Ce(AsO4)F (Pnma): theory against experiment

Volume
- expt.: 14.33 Å³/atom (120 K, diffraction)
- calculated, DFT (r2SCAN): 14.73 Å³/atom
- calculated, r2SCAN+rVV10: 14.56 Å³/atom